Calculated properties

A sheet of α-GeSe in Pnma (1 layer) was studied in rSCAN, where its ionization energy equals 4.69 eV. In experiments on GeSe (orthorhombic layered, Pnma), the ionisation energy is 5.48 eV (XPS).
A sheet of SiSeS was studied in DFT-HSE06, where its ionization energy equals 6.91 eV.
Within PBE+D3(BJ), a (11-20)-oriented AlB3P2As2 surface in R3m (8.5 Å film) is found to have an ionization energy of 5.01 eV.
Within DFT (LDA), a (110)-oriented indium monophosphide surface (6.3 Å film) is found to have an ionization energy of 5.41 eV. As measured, it has an ionisation energy of 5.85 eV ((110) face, photoemission).